DFT-HSE06 predicts that a (100)-oriented surface of NiAl2 (I4/mmm) (film thickness 4.0 Å) has a calculated electronic band gap of 0.00 eV.
DFT-HSE06 gives a (110)-oriented surface of Heusler MnPd2In (film thickness 8.9 Å) a calculated electronic band gap of 0.00 eV.
HISS gives a (11-20)-oriented surface of KMg2Cd2As3 (R-3m) (film thickness 6.6 Å) a calculated electronic band gap of 1.52 eV.
DFT-r2SCAN gives Hf4Co2SnSb (P-1) a calculated electronic band gap of 0.00 eV.
DFT-PBEsol gives the (010) surface of Ca5MnP4 (Cm) (6.1 Å film) (remark: not the ground state; doubtful: the gap is so narrow that the bands may be crossed or inverted) a calculated electronic band gap of 0.13 eV.
DFT-HSE06 gives a (100)-oriented surface of KAuTe2 (P4/mbm) (film thickness 4.0 Å) a calculated electronic band gap of 1.71 eV.
DFT-r2SCAN predicts that a (001)-oriented surface of CaIrP (P2_13) (film thickness 12.3 Å) has a calculated electronic band gap of 0.00 eV.
In experiments on MgF2 (P42/mnm), the band gap is 12.0 eV. rSCAN gives fluorite-type MgF2 (Fm-3m) a calculated electronic band gap of 7.29 eV.
HSE03 gives a (110)-oriented surface of Fe5Pt4Pd (P4/mmm) (film thickness 7.6 Å) a calculated electronic band gap of 0.00 eV.
HISS gives the (11-20) surface of BeZn2SeTe2 (P3m1) (4.1 Å film) a calculated electronic band gap of 3.94 eV.
DFT-HSE06 predicts that a (11-20)-oriented surface of Zr3N2 (R3m) (film thickness 4.8 Å) has a calculated electronic band gap of 0.00 eV.
HSE12s predicts that a (010)-oriented surface of RaAg2SnS4 (I222) (film thickness 14.5 Å) has a calculated electronic band gap of 2.19 eV.
DFT-HSE06 gives Ti6CuSe2 (P-62m) a calculated electronic band gap of 0.00 eV.
DFT-r2SCAN gives a thin film exposing the (0001) face of Pd3Ni (about 9 Å thick, with platinum in place of the outermost palladium) a calculated electronic band gap of 0.00 eV.
HSE06@PBE gives Cd6Te3S2Se (Cm) a calculated electronic band gap of 1.17 eV.
DFT-HSE06 predicts that a (110)-oriented surface of In8Sn3 (C2/m) (film thickness 13.0 Å) has a calculated electronic band gap of 0.00 eV.
When GaS (phase not stated) is measured, the band gap is 2.5 eV (indirect, bulk). DD-r2SCANH predicts that GaS (Amm2) has a calculated electronic band gap of 2.68 eV.
DFT-HSE06 predicts that Cs2Tl3IBr4 (Cm) has a calculated electronic band gap of 3.68 eV.
HSE03 gives the (10-11) surface of Sc4HfN4 (R-3m) (11.0 Å film) a calculated electronic band gap of 0.00 eV.
rev-vdW-DF2 gives Sr2SeI2 (C2/m) a calculated electronic band gap of 2.83 eV.
DFT-HSE06 predicts that Y5PdCu4 (P4/mmm) has a calculated electronic band gap of 0.00 eV.
DFT-r2SCAN predicts that a (110)-oriented surface of HfRuFeGa (F-43m) (film thickness 4.3 Å) has a calculated electronic band gap of 0.00 eV.
DFT-HSE06 gives WMo2Cr (P4/mmm) a calculated electronic band gap of 0.00 eV.
Experiment gives CdSnO3 (Pnma) a band gap of 3.0 eV (powder). DFT-HSE06 gives CdSnO3 (R3c) a calculated electronic band gap of 2.50 eV.
GW (G₀W₀@r2SCAN) gives a 2D sheet of ZrSnSe4 (Cmc2_1) (1-layer) a calculated electronic band gap of 2.05 eV.
DFT-PBEsol predicts that a (010)-oriented surface of MgCd5Te6 (Cm) (film thickness 20.6 Å) has a calculated electronic band gap of 1.25 eV.
HSE12 predicts that a (100)-oriented surface of ScRhAu2 (I4/mmm) (film thickness 3.9 Å) has a calculated electronic band gap of 0.00 eV.
DFT-PBEsol gives a (001)-oriented surface of MgY4Te5 (I4/m) (film thickness 9.1 Å) a calculated electronic band gap of 0.00 eV.
DFT-HSE06 gives a (10-10)-oriented surface of Zr8NO2 (P-3m1) (film thickness 5.8 Å) a calculated electronic band gap of 0.00 eV.
DFT-PBEsol gives Ba3Rh3CuIr2Sn6 (F222) (remark: doubtful: it relaxed to a cell whose proportions differ from the given one's by over 8%) a calculated electronic band gap of 0.00 eV.
DFT-r2SCAN gives Pd2AuCu2 (C2/m) a calculated electronic band gap of 0.00 eV.
DFT-HSE06 gives a (101)-oriented surface of TiCuSn4 (P4/mcc) (film thickness 8.4 Å) a calculated electronic band gap of 0.00 eV.